At the HSE06 level, HfRuTiZn (space group #139) shows an average volume per atom of 16.2 A^3/atom.
According to r2SCAN, Mo2NbP4Ta (space group #25) has an average volume per atom of 15.1 A^3/atom.
At the MS-B86bl level, BaLaPt4 (space group #216) shows an average volume per atom of 20.1 A^3/atom.
According to PET-OMat-S (machine-learned potential), NbW2MoC4 (space group Cmm2) has an average volume per atom of 10.8 A^3/atom.
At the PBEsol level, HfN2Zr (space group #166) shows an average volume per atom of 11.6 A^3/atom.
According to HSEsol, BaSnO3 (barium metastannate) (space group #74) has an average volume per atom of 13.7 A^3/atom. Experiment gives BaSnO3 (Pm-3m) a volume of 13.87 Å³/atom (diffraction).
According to PBEsol, hexagonal tungsten monocarbide (space group #187) has an average volume per atom of 10.3 A^3/atom. Measurements on it find a volume of 10.38 Å³/atom (diffraction).
According to r2SCAN+D3(BJ), SnTe4Ti (space group #10) (external pressure of 1.5 GPa) has an average volume per atom of 28.8 A^3/atom.
At the HISS level, AlHfIn2 (space group #119) shows an average volume per atom of 20.3 A^3/atom.
At the r2SCAN+rVV10 level, B2BaO3S3Zr (space group #1) shows an average volume per atom of 17.5 A^3/atom.
At the PBE0+SOC level, BiCsSr (space group #129) shows an average volume per atom of 50.6 A^3/atom.
At the r2SCAN level, BeMg2Se3 (space group #9) shows an average volume per atom of 22.9 A^3/atom.